## RbAg₂AuSe₂ (No. 12)
SG4 results
formation energy per atom: -0.35 eV per atom

## CaMgZn₂Al (No. 119)
r²SCAN results
formation energy per atom: -0.24 eV per atom

## Pd₃AgHg₃ (No. 12)
r²SCAN results
formation energy per atom: -0.15 eV per atom

## Sr₂GeO₄ (No. 11)
BEEF-vdW results
remark: doubtful: it includes the strain energy of another functional's geometry
formation energy per atom: -2.54 eV per atom

## Nb₂WS₅Se (No. 8)
vdW-DF results
remark: doubtful: it includes the strain energy of another functional's geometry
formation energy per atom: -1.04 eV per atom

## avogadrite (KBF4) (Pnma)
vdW-DF3-opt2 results
remark: doubtful: it includes the strain energy of another functional's geometry
formation energy per atom: -3.10 eV per atom
experiment: formation enthalpy = -1882 kJ/mol (298.15 K, National Bureau of Standards critical evaluation of thermochemical measurements)

## PtSeTe (No. 164), 2D form, 1-layer-thick film
vdW-DF-C09 results
remark: doubtful: it includes the strain energy of another functional's geometry
formation energy per atom: -0.16 eV per atom

## ZrPdIn₂ (No. 123)
r²SCAN+D3(BJ) results
formation energy per atom: -0.55 eV per atom